Simulation summary

Crystal; Symmetry; System; Functional; Remark; Mean atomic volume [Å3/atom]; measured
SnAlAgS4; I-4; (001) biaxial strain, ε = +0.8%; PET-OMat-S (machine-learned potential); -; 25.0; -
ordered AuTe0.5S0.5; Cmc2_1; -; r²SCAN; doubtful: it relaxed to a cell whose proportions differ from the given one's by over 8%; 25.5; -
Ag2CdGeS2TeSe; P1; -; r²SCAN; -; 25.8; -
GaRb2AgF6; P-3m1; -; r²SCAN; -; 18.8; -
ordered Ba0.25Ca0.75O; P4/mmm; -; CAM-B3LYP+SOC; -; 16.1; -
InSbS3; C2/m; -0.5% biaxial strain in the (100) plane; DFT-LDA; -; 23.1; -
Hf3Te; Pm-3n; -; PET-OMAD-S (machine-learned potential); -; 20.8; -
GaAuSTe; I2_12_12_1; -; MS-PBEl; -; 25.9; -
β-NbNO; -; -; ωB97X; -; 10.7; volume = 10.65 Å³/atom (diffraction)
Rh2Ta; P2_1/m; -; HSE; -; 14.9; -
AgVZr; P4/nmm; under 7.5 GPa; r²SCAN-L; -; 17.0; -
Mo5HfGe2; P-4m2; -; HSE; -; 15.5; -